DFT results

AuGaS2 [P-3m1, trigonal] by DFT-r2SCAN => density of states within about 0.2 eV of the Fermi level 0.236 states/eV per atom, mean Fermi velocity 3.490 10⁵ m/s
rhombohedral elemental antimony [R-3m, rhombohedral], -2.4% biaxial strain in the (0001) plane by DFT-r2SCAN (remark: doubtful: the k-mesh, or the interpolation on it, may be too coarse) => density of states within about 0.2 eV of the Fermi level 0.147 states/eV per atom
WReSTe3 [P3m1] by optB88-vdW => density of states within about 0.2 eV of the Fermi level 0.411 states/eV per atom
IrPtNi2Si4 [Pm, monoclinic], +0.5% uniaxial strain along [001] by DFT-PBEsol => density of states within about 0.2 eV of the Fermi level 0.270 states/eV per atom, energy relative to the unstrained cell 0.200 meV/atom, uniaxial stress, positive in tension 0.946 GPa
ordered In0.5Ga1.5NAs [Pm, monoclinic] by WC => density of states within about 0.2 eV of the Fermi level 0.112 states/eV per atom
elemental selenium [C2/m, monoclinic], at 1.5 GPa by DFT-r2SCAN (remark: doubtful: the k-mesh, or the interpolation on it, may be too coarse) => density of states within about 0.2 eV of the Fermi level 0.099 states/eV per atom
VWN2 [Imm2, orthorhombic], +1% biaxial strain in the (010) plane by DFT-PBEsol => density of states within about 0.2 eV of the Fermi level 0.516 states/eV per atom, mean Fermi velocity 3.851 10⁵ m/s, energy relative to the unstrained cell 4.451 meV/atom, mean in-plane stress, positive in tension 7.662 GPa
Ta3Nb2C5 [R-3m], -1% uniaxial strain along [11-20] by RPBE => density of states within about 0.2 eV of the Fermi level 0.323 states/eV per atom
ordered Cs0.5Rb0.5 [P4/mmm, tetragonal], -3.6% biaxial strain in the (001) plane, other dimensions held by DFT-PBE => density of states within about 0.2 eV of the Fermi level 0.997 states/eV per atom, mean Fermi velocity 4.576 10⁵ m/s
Fe3Al [Fm-3m] by DFT-PBEsol => density of states within about 0.2 eV of the Fermi level 0.885 states/eV per atom, mean Fermi velocity 2.530 10⁵ m/s, spin polarisation near the Fermi level -45.45 %, largest spin moment on one atom 2.373 μB; vs lab value: ordered moment = 1.46 μB (D03, for Fe, 298 K, A site, neutron diffraction)
MoWB8 [C2/m], +2.4% uniaxial strain along [001] by DFT-PBEsol => density of states within about 0.2 eV of the Fermi level 0.102 states/eV per atom, energy relative to the unstrained cell 9.226 meV/atom, uniaxial stress, positive in tension 14.49 GPa
LaMnO3 [Pm-3m] by DFT-r2SCAN => density of states within about 0.2 eV of the Fermi level 0.101 states/eV per atom, spin polarisation near the Fermi level 99.95 %, largest spin moment on one atom 3.731 μB; vs lab value: LaMnO3 (orthorhombic perovskite, Pnma): ordered moment = 3.87 μB (powder, for Mn, earlier experiment)
TiCu [Amm2, orthorhombic], -2% uniaxial strain along [100] by DFT-PBEsol => density of states within about 0.2 eV of the Fermi level 1.034 states/eV per atom
Cu2Sb [P4/nmm] by vdW-DF2 => density of states within about 0.2 eV of the Fermi level 0.378 states/eV per atom
NbReS4 [P-6m2, hexagonal] by DFT (LDA) => density of states within about 0.2 eV of the Fermi level 0.704 states/eV per atom, largest spin moment on one atom 0.000 μB
AlVAs2Br2 [I-4m2, tetragonal], +3% biaxial strain in the (001) plane, other dimensions held by DFT-PBE (remark: doubtful) => density of states within about 0.2 eV of the Fermi level 1.121 states/eV per atom